DFT results

r2SCAN meta-GGA gives InNbTa2 (#123) (on the lattice of Zr2NbIn) an electrical resistivity at 300 K of 50.6 μΩ·cm.
DFT (PBEsol) predicts that PtRu2 (#155) has an electrical resistivity at 300 K of 21.2 μΩ·cm.
DFT (PBEsol) predicts that LuPd2Sn (Fm-3m) (+1.5% shear strain between [001] and [110]) has an electrical resistivity at 300 K of 42.9 μΩ·cm. Experiment gives unstrained LuPd2Sn (Fm-3m) a resistivity of 64.4 μΩ cm (polycrystal, 300 K, ac van der Pauw four-probe).
r2SCAN meta-GGA gives SnTiMg2 (#123) an electrical resistivity at 300 K of 17.7 μΩ·cm.
r2SCAN meta-GGA gives AlV2 (#139) an electrical resistivity at 300 K of 28.3 μΩ·cm.
r2SCAN meta-GGA predicts that TaRu3B (Pm-3m) has an electrical resistivity at 300 K of 16.8 μΩ·cm.
DFT (PBEsol) predicts that TaZr2HfN4 (#156) has an electrical resistivity at 300 K of 23.7 μΩ·cm.
DFT (PBEsol) gives NbHfCSb (#186) an electrical resistivity at 300 K of 21.4 μΩ·cm.
DFT (PBEsol) gives ZnRhPtTa (#119) an electrical resistivity at 300 K of 26.1 μΩ·cm.
DFT (PBEsol) predicts that WMo2Ru5 (Fmm2) has an electrical resistivity at 300 K of 25.4 μΩ·cm.
r2SCAN meta-GGA gives MoW3C4 (#38) an electrical resistivity at 300 K of 12.0 μΩ·cm.
DFT (PBEsol) predicts that Al7Ru (#123) has an electrical resistivity at 300 K of 12.7 μΩ·cm.
DFT (PBEsol) gives AgAuRhY (#47) an electrical resistivity at 300 K of 7.0 μΩ·cm.
DFT (PBEsol) gives WTi2Ge2Si4 (#21) an electrical resistivity at 300 K of 17.2 μΩ·cm.
r2SCAN meta-GGA gives MoNb2TaP4 (#156) (on the lattice of TaW2MoP4) an electrical resistivity at 300 K of 23.6 μΩ·cm.
DFT (PBEsol) gives AlPt2MgCa (#119) an electrical resistivity at 300 K of 9.4 μΩ·cm.
DFT (PBEsol) predicts that WMo3N4 (Pmm2) has an electrical resistivity at 300 K of 26.5 μΩ·cm.
DFT (PBEsol) gives Al3AgPtRu (#38) an electrical resistivity at 300 K of 39.8 μΩ·cm.
DFT (PBEsol) gives HfZrGa (P63/mmc) an electrical resistivity at 300 K of 49.3 μΩ·cm.
r2SCAN meta-GGA gives RuCu2 (Cmcm) an electrical resistivity at 300 K of 24.5 μΩ·cm.
DFT (PBEsol) gives AgPt2Hf (#139) an electrical resistivity at 300 K of 8.0 μΩ·cm.
DFT (PBEsol) predicts that Zr2Ru3In (P4/mmm) has an electrical resistivity at 300 K of 9.1 μΩ·cm.
r2SCAN meta-GGA gives NbMo2HfN4 (#25) an electrical resistivity at 300 K of 47.6 μΩ·cm.
DFT (PBEsol) predicts that AgZn5Si (#123) has an electrical resistivity at 300 K of 10.7 μΩ·cm.